## YTiS3 (space group Pm-3m)
PBEsol results
remark: doubtful
density of electronic states g(E) within roughly 0.2 eV on either side of the Fermi level: 0.374 states/eV per atom

## Ba₂SnTiO₆ (space group #225)
PBEsol results
remark: without LO-TO splitting
maximum zone-center phonon frequency (no LO-TO splitting): 751 cm⁻¹

## CsI (space group Fm-3m)
MACE-MPA-0+D3(BJ) (machine-learned potential) results
mean atomic volume: 55 Å^3/atom
experiment: CsI (Pm-3m): volume 47.62 Å³/atom (diffraction)

## beta-BiI, [100] axis strained by +1.5%, remaining dimensions unchanged
r2SCAN+D3(BJ) results
electron band mass: 0.21 m_0
experiment: BiI (C2/m): electron mass 0.15 m_e (2.6e+18 carriers per cm³, in the basal plane, Shubnikov-de Haas cyclotron mass)